Simulation summary

At the DFT-r2SCAN level, Y3Sc2SiTe5 (#12) (ε_biax = +0.8% in the (010) plane) shows a DOS near EF (about ±0.4 eV) of 0.311 states/eV per atom, an energy relative to the unstrained structure of 1.609 meV atom⁻¹ and a mean in-plane normal stress in the tension-positive convention of 1.036 GPa.
According to DFT (LDA), C3H12GaN (#160) (under 2 GPa) (remark: doubtful) has an effective mass of electrons of 1.64 mₑ.
According to DFT-PBEsol, AlB4Sb3As2 (#160) has a DOS near EF (about ±0.2 eV) of 0.290 states/eV per atom.
According to HSE06+D3(BJ), Nb2Sn3S10 (#12) (shear strain of +3% between the [010] and [100] directions) has a calculated minimum vertical band gap of 0.863 eV.
According to LAK, H4SnNCl3 (#146) (using the H4SnNBr3 cell parameters) has a hole eff. mass (directional harmonic avg.) of 0.726 mₑ.
At the QSGW level, SnS3 (#11) (under 1.5 GPa) shows a calculated E_gap of 0.8 eV.
At the rVV10 level, AuSnBi (#216) (remark: without LO-TO splitting) shows an ω_max(Γ) of 85 cm⁻¹.
According to DFT-r2SCAN, WNi2Si2 (#139) has an average volume per atom of 12 Å^3/atom.
At the DFT-PBEsol level, Ag3VO4 (#44) shows an average volume per atom of 15 Å^3/atom. Measurements on Ag3VO4 (C2/c) find a volume of 14.58 Å³/atom (100 K, diffraction).
At the DFT-r2SCAN level, Mg3CrO6 (#146) shows an elastic stiffness c13 of 70.56 GPa, an elastic stiffness c33 of 232.1 GPa, an elastic stiffness c44 of 44.34 GPa, a VRH Poisson's ratio of 0.304, a polycrystalline longitudinal elastic wave velocity vl of 7.657 km/s and a transverse wave speed cT in a polycrystalline solid of 4.064 km/s.
According to DFT-r2SCAN, La3Rh4Ge4 (Immm) (+3% biaxial strain in the (001) plane, other dimensions held) has a DOS near EF (about ±0.4 eV) of 0.592 states/eV per atom, an energy relative to the unstrained structure of 27.46 meV atom⁻¹ and a mean in-plane normal stress in the tension-positive convention of 6.764 GPa.
At the MS0 level, WTa3Te8 (#187) shows a calculated E_gap of 0.0 eV.
At the LAK level, AgZnPS2O2 (#5) shows a hole eff. mass (directional harmonic avg.) of 0.930 mₑ.
At the DFT-r2SCAN level, AlIn2N2P (#156) (shear strain of +1.12% between the [11-20] and [1-100] directions) shows a mean nearest-neighbour distance of 2.100 Å, a shortest Al–neighbor distance in the first coordination shell of 1.860 Å and a largest Al–ligand distance in the first coordination shell of 2.131 Å.
According to HSE06+D3(BJ), AsFBr2 (Cm) (on the lattice of AsFCl2) (remark: doubtful: it relaxed to a cell whose proportions differ from the given one's by over 8%) has an effective mass of electrons of 0.82 mₑ.
At the DFT-r2SCAN level, Sr2Cu2ZrSe5 (C2/m) (+1.5% uniaxial strain along [010]) shows an energy relative to the unstrained structure of 1.618 meV atom⁻¹ and a uniaxial stress σ (positive in tension) of 1.510 GPa.